Computed values

At the evGW@r2SCAN level, GeSe2 [I-42d] shows a calculated E_g (direct) of 3.514 eV. Experimentally, GeSe2 (P21/c) has a band gap of 2.5 eV (crystalline).
According to HSE06+D3, PdS2Br6 [P-1] (with the lattice vectors of PdSe2Br6) has a calculated E_g (direct) of 2.650 eV, an isotropic shear modulus μ (Hill approximation) of 2.33 GPa, a VRH-averaged elastic modulus E of 5.74 GPa and a Voigt-Reuss-Hill Poisson ratio ν_VRH of 0.233.
According to HISS+SOC, Cd2MgSSe2 [Imm2] has a calculated E_g (direct) of 2.516 eV.
At the r²SCAN level, M'-type TaYO4 shows a calculated E_g (direct) of 4.985 eV. As measured, TaYO4 (C2/c) has a band gap of 5.0 eV (transmittance).